Calculated properties

1. BaPtSn3 in Fmm2: MS-PBEl volume per atom 26.9 Å³ per atom
2. L12 YTl3: DFT (PBEsol) volume per atom 25.5 Å³ per atom; vs measured: volume = 25.71 Å³/atom (diffraction)
3. Ta3W3Mo2 in Immm: EAM (force field) volume per atom 16.5 Å³ per atom
4. BaYAg2 in P4/mmm: DFT (PBEsol) volume per atom 26.9 Å³ per atom